Formula	Space group	Case	Method	Remark	Result	lab value
Ca4Sb2Te	I-42d	-	DFT-r2SCAN	-	bulk modulus 41 GPa	-
Be2MgP2	P-3m1	-	DFT-HSE06	-	theoretical band gap 1.28 eV	-
GeMn3Ti2	P6_3/mmc	-	DFT-r2SCAN	-	bulk modulus 95 GPa	-
IrLi4	P4/mcc	-	r2SCAN+rVV10	-	net magnetic moment 0.00 μB/atom	-
PdSi64 (1 1 0)	P-43m	-	DFT-r2SCAN	may be polar	surface energy 1.64 J/m2	-
CrTa2S6	P-31m	-	r2SCAN+rVV10	-	net magnetic moment 0.22 μB/atom	-
ordered Cd0.5Zn0.5GeP2	I-4	Br in an interstitial position	the study of a defect (r2SCAN, against HSE06's band edges)	-	defect's formation energy in mid-gap, under the growth that favours it 3.92 eV; interstitial's formation energy in mid-gap, from its element 2.62 eV	-
niggliite (PtSn)	-	-	r2SCAN+rVV10	-	density 12.99 g/cm³; cohesive energy 5.41 eV/atom; states at Fermi level 0.337 per eV per atom	density 13.18 g/cm³ (niggliite, nickeline group)
molybdenum diselenide (MoSe2)	P6_3/mmc	(0001) facet	r2SCAN+rVV10	-	semilocal electron affinity 4.23 eV; semilocal ionisation energy 4.99 eV	-
PbMg7Cd4Zn4S16	I-4	-	evGW0	-	theoretical band gap 2.55 eV	-
Ge2Lu	Cmcm	-	DFT-r2SCAN	-	energy of the cheapest swap of two unlike atoms 2.57 eV	-
ordered AgGa0.0625Al0.9375Te0.5Se1.5	P1	-	HSEsol	-	theoretical band gap 2.05 eV	-
CoSnY (1 0 1)	Pnma	-	DFT-r2SCAN	-	surface energy 1.05 J/m2	-
Ba2BiO6Ta	C2/m	-	DFT-HSE06	-	theoretical least direct gap 3.60 eV	Ba2BiO6Ta (R-3): band gap 3.2 eV (film, 40 nm, optical absorption)
GePd4Sb (0 0 1)	Pnma	-	RPBE	-	surface energy 0.69 J/m2	-
monoclinic barium orthotitanate	-	-	DFT-r2SCAN	-	density 5.16 g/cm³; energy above competing phases -21 meV/atom; cohesive energy 6.16 eV/atom	density 5.3 g/cm³ (pycnometric)
AgMo2O8Tm	P4/nnc	spin polarisation off	DFT-r2SCAN	-	volume 12.8 Å³/atom	-
Fe3MnSi8	P4/mmm	-	DFT-r2SCAN	the magnetic order is undecided	largest atomic moment 0.72 μB; magnetisation 0.09 T; size of the spin polarisation at Fermi level 8 %; lead of parallel spins over the best other order 7 meV per magnetic atom	-
H2Mg2O3	P-3m1	-	r2SCAN+rVV10	-	density 2.79 g/cm³; energy above competing phases 24 meV/atom; cohesive energy 4.61 eV/atom	-
GeHg2Te4	I-42m	-	DFT-HSE06	-	theoretical least direct gap 1.15 eV; theoretical band gap with spin-orbit coupling 0.82 eV	GeHg2Te4 (I-4): band gap 0.4 eV (polycrystal, Goldsmid-Sharp estimate from the measured Seebeck maximum)
BaLa2O4	Fd-3m	-	G0W0 with spin-orbit coupling	-	theoretical band gap 5.22 eV	-
GeNbTe6	Pm	-	r2SCAN+rVV10	-	net magnetic moment 0.00 μB/atom	-
PbZn11	I4_1/amd	-	DFT-r2SCAN	-	density 8.02 g/cm³; energy above competing phases 26 meV/atom; cohesive energy 1.55 eV/atom; states at Fermi level 0.21 per eV per atom	-
Ge2Te3	P-1	-	DFT-HSE06	-	theoretical band gap 1.73 eV	-